First-principles data

WC gives a sheet of vanadium(IV) sulfide a N(E) within ~0.2 eV of E_F of 0.520 states/eV per atom, an electron spin polarization in an energy window around E_F of -11.38 % and a maximum site-projected spin moment of 0.697 μB.

rVV10 predicts that ordered Sn0.25Ge0.375Si0.375 (#156) (remark: doubtful) has a N(E) within ~0.2 eV of E_F of 0.044 states/eV per atom.

Measurements on Ta (Im-3m) find a shear modulus of 69.2 GPa (bcc, polycrystal, 298 K), a Young's modulus of 188 GPa (bcc), a C11 of 261 GPa (bcc) and a C12 of 161 GPa (bcc, single crystal, 298 K). r2SCAN meta-GGA predicts that Ta (Im-3m) has a N(E) within ~0.2 eV of E_F of 1.266 states/eV per atom, a mean Fermi speed of 6.125 10⁵ m/s, a shear modulus (VRH average) of 63.88 GPa, a modulus of elasticity (Hill average) of 173.3 GPa, an elastic modulus C11 of 269.1 GPa and an elastic modulus C12 of 166.5 GPa.

DFT (PBE) predicts that tetragonal molybdenum(IV) oxide (uniaxial strain ∥ [001]: +3.6%) (remark: doubtful) has a N(E) within ~0.2 eV of E_F of 0.235 states/eV per atom and an electron spin polarization in an energy window around E_F of 82.75 %.

DFT-LDA predicts that Ru2NiAg (#166) (in the unit cell of Ru2NiCu) has a N(E) within ~0.2 eV of E_F of 1.173 states/eV per atom and a mean Fermi speed of 3.397 10⁵ m/s.

DFT (PBEsol) predicts that GaAl2 (C2/c) (at 16 GPa) has a N(E) within ~0.2 eV of E_F of 0.344 states/eV per atom.

r2SCAN meta-GGA predicts that Sc2AlP3 (#187) has a N(E) within ~0.2 eV of E_F of 0.157 states/eV per atom.

DFT (PBE) predicts that MnNiAgIn (#99) (remark: not the ground state) has a N(E) within ~0.2 eV of E_F of 0.691 states/eV per atom, a mean Fermi speed of 3.406 10⁵ m/s, an electron spin polarization in an energy window around E_F of -29.07 % and a maximum site-projected spin moment of 3.614 μB.

WC predicts that Au2CuInSn4 (#10) (+2.25% uniaxial deformation along [100], cell otherwise fixed) has a N(E) within ~0.2 eV of E_F of 0.439 states/eV per atom.

rev-vdW-DF2 predicts that Al4C2Ge (#160) has a N(E) within ~0.2 eV of E_F of 0.260 states/eV per atom.

DFT (PBEsol) gives HfNb3Si4 (#6) (uniaxial strain ∥ [100]: -1.2%) a N(E) within ~0.2 eV of E_F of 0.532 states/eV per atom.

DFT-LDA gives Rh3Co7 (#156) ((0001) plane strained biaxially by -2%) a N(E) within ~0.2 eV of E_F of 1.124 states/eV per atom, an electron spin polarization in an energy window around E_F of -13.44 % and a maximum site-projected spin moment of 1.642 μB.

r2SCAN meta-GGA predicts that Zr2Rh4AlSb (#166) ((0001) plane strained biaxially by -1%) has a N(E) within ~0.2 eV of E_F of 0.353 states/eV per atom, an energy difference ΔE with respect to the unstrained lattice of 2.765 meV per atom and an average of the two in-plane principal stresses (tension taken as positive) of -2.730 GPa.

DFT (PBEsol) predicts that PtNiSi2 (Pmc21) has a N(E) within ~0.2 eV of E_F of 0.239 states/eV per atom.

DFT (PBE) gives TiPdSi2 (#31) ((001) plane strained biaxially by -4.5%) a N(E) within ~0.2 eV of E_F of 0.447 states/eV per atom, an energy difference ΔE with respect to the unstrained lattice of 50.05 meV per atom and an average of the two in-plane principal stresses (tension taken as positive) of -12.28 GPa.

DFT (PBE) gives PdNi3Si2 (P-3m1) a N(E) within ~0.2 eV of E_F of 0.553 states/eV per atom.

DFT (PBEsol) predicts that CuPb2Sn2 (#37) (in the unit cell of AuPb2Sn2) has a N(E) within ~0.2 eV of E_F of 0.521 states/eV per atom.

DFT (PBEsol) gives ordered ReS0.5SeTe0.5 (#156) a N(E) within ~0.2 eV of E_F of 0.748 states/eV per atom, an electron spin polarization in an energy window around E_F of 18.66 % and a maximum site-projected spin moment of 0.283 μB.

DFT-LDA gives CeIr5 (P6/mmm) a N(E) within ~0.2 eV of E_F of 1.271 states/eV per atom.

WC gives ScRuFe2O6 (#146) a N(E) within ~0.2 eV of E_F of 0.381 states/eV per atom, an electron spin polarization in an energy window around E_F of -78.01 % and a maximum site-projected spin moment of 3.566 μB.

Experimentally, Fe2P (P-62m) has an ordered moment of 0.92 μB (single crystal, for Fe, 77 K, polarized neutron diffraction at liquid-nitrogen temperature). DFT (PBEsol) predicts that Fe2P (Fm-3m) has a N(E) within ~0.2 eV of E_F of 1.081 states/eV per atom, a mean Fermi speed of 3.400 10⁵ m/s, an electron spin polarization in an energy window around E_F of -59.76 %, a maximum site-projected spin moment of 1.007 μB, a direction-averaged ω_p of 5.989 eV and an orientation-averaged ρλ product of 6.107 10⁻¹⁶ Ω m².

r2SCAN meta-GGA gives TiGe (#166) a N(E) within ~0.2 eV of E_F of 0.837 states/eV per atom.

r2SCAN meta-GGA gives AgAu2Sn (#25) a N(E) within ~0.2 eV of E_F of 0.269 states/eV per atom.

DFT (PBEsol) predicts that AuBiS2 (#156) has a N(E) within ~0.2 eV of E_F of 0.262 states/eV per atom and a mean Fermi speed of 5.251 10⁵ m/s.